First-principles data

| Formula | Symmetry | System | Method | Remark | Result | expt. |
|---|---|---|---|---|---|---|
| AgCu2Sn | Pmmn | - | DFT-PBEsol | - | ΔEf 0.01 eV per atom | - |
| CoNiSi4 | I41/amd | (110) surface, 7.5 Å film | DFT-PBEsol | - | surface energy γ 1.78 J m-2 | - |
| Rb3As | P63/mmc | - | DFT-PBE | doubtful | mean density of states in a window of roughly ±0.4 eV centred on EF 0.147 states/eV per atom | - |
| LaSi2TaO8 | I-4m2 | neutral O vacancy (site 1 of 2), 36-atom cell, from the pure elements | DFT-PBE | doubtful: it includes the strain energy of another functional's geometry | ΔEf 5.13 eV | - |
| (11-20) Al3P2As surface | P3m1 | film 3.9 angstroms in thickness | DFT-HSE06 | - | theoretical band-gap energy 2.89 eV | - |
| LaYCl6 | P-6 | neutral H interstitial, 24-atom cell, from the pure elements | AM05 | doubtful: it includes the strain energy of another functional's geometry | ΔEf 2.63 eV | - |
| 3R-Ta2CS2 | - | two-dimensional (2D) nanosheet, 2 monolayers | DFT-PBE | - | theoretical band-gap energy 0.00 eV | - |
| (11-20) In4NP2As surface | R3m | film 10.1 angstroms in thickness | PET-OMat-S (machine-learned potential) | - | surface energy γ 0.37 J m-2 | - |
| ordered Al0.75Ga0.25Se | - | two-dimensional (2D) nanosheet | DFT-PBE | - | theoretical band-gap energy 2.01 eV | - |
| (11-20) GaAl3As3Bi surface | R3m | film 4.1 angstroms in thickness | DFT-PBEsol | - | CBM depth below vacuum 3.71 eV | - |
| Al6P2As3Sb | Cm | - | DFT-PBEsol | - | theoretical band-gap energy 1.03 eV | - |
| In6Al5GaP10As2 | P1 | - | DFT (LDA) | doubtful: it includes the strain energy of another functional's geometry | mixing enthalpy with respect to Cm In3Ga3P5As and Cm In3Al3P5As 0.714 meV/atom | - |
| Ga4TeSe3 | P3m1 | - | PBE+D3(BJ) | - | a-axis length 3.853 Å; c-axis lattice parameter 16.11 Å | - |
| ZrCl3 | P6_3/mcm | Hf_Zr, substitution level 1/6 | PBE+D3(BJ) | - | energy of substitution 0.16 eV | - |
| wurtzite ZnTe | P63mc | - | PET-OMAD-S (machine-learned potential) | - | volume 28.0 A^3/atom | volume = 27.59 Å³/atom (diffraction) |
| In2AlGaO6 | R3 | - | DFT-r2SCAN | - | elastic constant C33 263.1 GPa; elastic constant C44 82.57 GPa; VRH Poisson's ratio 0.288; polycrystalline longitudinal sound velocity 6.880 km s⁻¹; speed of sound (shear waves, polycrystal) 3.754 km s⁻¹; elastic Debye temperature θD 567.6 K | - |
| CuS | P4_2/mmc | - | DFT-PBEsol | - | a-axis length 3.431 Å; c-axis lattice parameter 5.937 Å | - |
| PbBi | - | (001) slab, ~13 Å thick, outermost Pb replaced by Cd | DFT-PBEsol | doubtful | mean density of states in a window of roughly ±0.2 eV centred on EF 0.651 states/eV per atom | - |
| MgSiN2 | P3m1 | - | DFT-PBEsol | - | theoretical band-gap energy 1.57 eV | MgSiN2 (Pna21): band gap = 5.6 eV (X-ray emission and absorption) |
| Na2BiNbO6 | Fm-3m | - | revTPSS | doubtful | directionally averaged hole effective mass (harmonic mean) 1.549 m₀ | - |
| Al6O | R-3m | N_O, substitution level 1/4 | SevenNet-0 (machine-learned potential) | - | energy of substitution 2.97 eV | - |
| Na3AgLi4S4 | P-43m | - | DFT-PBE | - | directionally averaged hole effective mass (harmonic mean) 0.817 m₀; Hill shear modulus 13.54 GPa; aggregate Young's modulus Y (VRH) 36.27 GPa; largest normal-mode wavenumber at the simulation cell's Brillouin-zone center 341.9 1/cm; mixing enthalpy with respect to F-43m NaLiS and F-43m AgLiS 3.159 meV/atom; VRH Poisson's ratio 0.339 | - |
| HfSiC2 | R3m | - | PBE0@PBE | - | theoretical smallest direct gap 2.790 eV | - |
| InP | - | - | PBE0@PBE | - | theoretical band-gap energy 1.76 eV | band gap = 1.35 eV (sphalerite, at Γ) |
| Cu3Au-type TiZn3 | - | - | DFT-PBEsol | - | volume 14.3 A^3/atom | volume = 15.20 Å³/atom (diffraction) |
| Ga6N5P | Cm | V_Ga^{0} (site 2 of 6), 24-atom supercell, referenced to the pure elements | MACE-MPA-0+D3(BJ) (machine-learned potential) | - | ΔEf 4.75 eV | - |
| InGa3Se3S | P3m1 | neutral H interstitial, 32-atom cell | PBE+D4 | doubtful: the moment doesn't fit the electron count, so bands are partly filled on this k-mesh | theoretical largest Eg near the Fermi energy 0.394 eV; theoretical HOMO-LUMO energy gap ΔEHL 0.000 eV | - |
| Ga2Al2P3As | Cm | (010) surface, 7.8 Å film | DFT-PBE | - | valence band maximum below the vacuum level 5.59 eV | - |
| ilmenite-type MnSnO3 | R-3 | neutral Sn vacancy, 40-atom cell, from the pure elements | AM05 | doubtful: it includes the strain energy of another functional's geometry | ΔEf 1.60 eV | - |
| (001) face-centered tetragonal In surface | - | film 11.2 angstroms in thickness | DFT-r2SCAN | - | average nearest-neighbor distance 3.328 Å; vertical distance between the film's topmost and bottommost nuclei 9.287 Å; minimum distance between any two atoms 3.320 Å | - |
| InGa2AlO6 | R3 | Ti substituting for In, 1 in 4 | DFT-PBEsol | - | a-axis length 5.056 Å; c-axis lattice parameter 13.55 Å; ⟨d⟩ from the doped site to its 6 NNs 2.059 Å; volume change per atom -0.765 % | - |
| (001) B1 InN surface | - | film 9.3 angstroms in thickness | PW91 | - | surface energy γ 0.82 J m-2 | - |